[DFT-PBEsol] YScNb2O8 (space group P2) (remark: doubtful): atomic volume = 11.6 A^3/atom
[MACE-MPA-0 (machine-learned potential)] Cu6In3AlGa2O12 (space group P-31m): atomic volume = 12.7 A^3/atom
[optB88-vdW] 1T-PtSe2 (space group P-3m1): atomic volume = 21.7 A^3/atom; vs observed: volume 20.18 Å³/atom (diffraction)
[DFT-PBE] Co2NiSi6 (space group P-3m1): atomic volume = 13.0 A^3/atom
[PET-OMAD-S (machine-learned potential)] In2AlP3 (space group Cc): atomic volume = 23.6 A^3/atom
[PET-OMat-S (machine-learned potential)] In2Ga4As3N3 (space group Cm): atomic volume = 18.6 A^3/atom
[rev-vdW-DF2] ordered Sn0.5Ge0.5Bi2Te4 (space group C2/m): atomic volume = 33.3 A^3/atom
[vdW-DF-C09] H2CdO2 (space group P-3m1): atomic volume = 9.5 A^3/atom; vs observed: H2CdO2 (Cm): volume 9.85 Å³/atom (diffraction)
[DFT-PBEsol] L12 PrPt3 (space group Pm-3m): atomic volume = 17.3 A^3/atom
[PET-OMat-S (machine-learned potential)] FeO (space group P42/mmc) (remark: not the ground state): atomic volume = 12.8 A^3/atom; vs observed: FeO (R-3m): volume 10.05 Å³/atom (10 K, diffraction)
[MACE-MPA-0 (machine-learned potential)] In4Ga6ScAlN12 (space group Cm): atomic volume = 13.2 A^3/atom
[MACE-MPA-0 (machine-learned potential)] CoNiSi4 (space group P4/mmm): atomic volume = 13.1 A^3/atom
[DFT-r2SCAN] Si5C7 (space group Cm): atomic volume = 10.5 A^3/atom
[MACE-MPA-0 (machine-learned potential)] BaCaAl8 (space group Cmmm): atomic volume = 22.4 A^3/atom
[rev-vdW-DF2] BiSeI (space group Pnma): atomic volume = 34.2 A^3/atom; vs observed: volume 32.34 Å³/atom (293 K, diffraction)
[PET-OMat-S (machine-learned potential)] TiNbO4 (space group Cmmm): atomic volume = 11.5 A^3/atom
[DFT-PBE] NbC (space group F-43m): atomic volume = 14.1 A^3/atom; vs observed: NbC (Fm-3m): volume 11.16 Å³/atom (diffraction)
[DFT (LDA)] CaMgSiCO6 (space group R3): atomic volume = 11.1 A^3/atom
[PET-OMat-S (machine-learned potential)] ordered Sn0.375Si0.125Ge0.5 (space group P-43m): atomic volume = 27.8 A^3/atom
[PET-OMAD-S (machine-learned potential)] AlBP2 (space group Cm): atomic volume = 15.5 A^3/atom
[DFT-PBEsol] ZrNbN2 (space group P-6m2): atomic volume = 11.1 A^3/atom
[DFT-PBEsol] ordered Ta0.5Nb0.5N (space group P-6m2): atomic volume = 10.4 A^3/atom
[PET-MAD-S 1.6 (machine-learned potential)] AgCuAl3 (space group P3m1): atomic volume = 16.2 A^3/atom
[PET-OMAD-S (machine-learned potential)] Ga3PBi2 (space group Imm2): atomic volume = 27.1 A^3/atom